First-principles data

With MACE-MPA-0+D3(BJ) (machine-learned potential), we obtain for BiSbSTe2 (R3m) a V/N of 30 Å3/atom.
With DFT-r2SCAN, we obtain for Ga3Al5Sb8 (#8) a lattice parameter along the a axis of 15.11 Å, a b-axis lattice constant of 8.721 Å and a lattice parameter c of 7.550 Å.
Calculations on a neutral H interstitial in YSc3InN5 (#160) (vs. pure elements, 30 atoms/cell) with DFT-PBEsol yield an E_f of 0.6 eV.
Calculations on Bi2O2Se(101) surface (#139) (3.7-Å-thick slab) with DFT-PBEsol yield an average nearest-neighbor distance of 2.272 Å, a slab thickness between the outermost nuclei of 1.953 Å and a shortest interatomic distance of 2.108 Å.
Calculations on MoReS2Se2 (#8) with PBE+D3(BJ) yield an enthalpy of formation of -0.6 eV/atom.
Calculations on S substituting for N (next to 3 Al and 1 Ga) in Ga3AlN2P2 (P3m1) (1 in 8) with PBE+D3(BJ) yield a calculated E_gap (HOMO-LUMO) of 0.000 eV.
With SevenNet-0 (machine-learned potential), we obtain for Sr4Hf3NbO12 (P-1) a bulk elastic modulus of 150 GPa.
With DFT (LDA), we obtain for B6N3AsP2 (P31m) a V/N of 9 Å3/atom.
Calculations on K2Na3Cl5 (#139) with DFT-r2SCAN (remark: without LO-TO splitting) yield a highest-frequency Γ mode without LO–TO splitting of 238 1/cm.
Calculations on Nb6SnPb (Pm-3) with DFT-PBEsol yield an enthalpy of formation of -0.1 eV/atom.
Calculations on GaYO3 (#167) with LAK (remark: doubtful: it includes the strain energy of another functional's geometry) yield an enthalpy of formation of -3.0 eV/atom.
With PBE+D3(BJ), we obtain for P-AuBr an enthalpy of formation of -0.2 eV/atom. In experiments on it, the formation enthalpy is -14 kJ/mol (powder, 298.15 K, evaluated thermochemical table).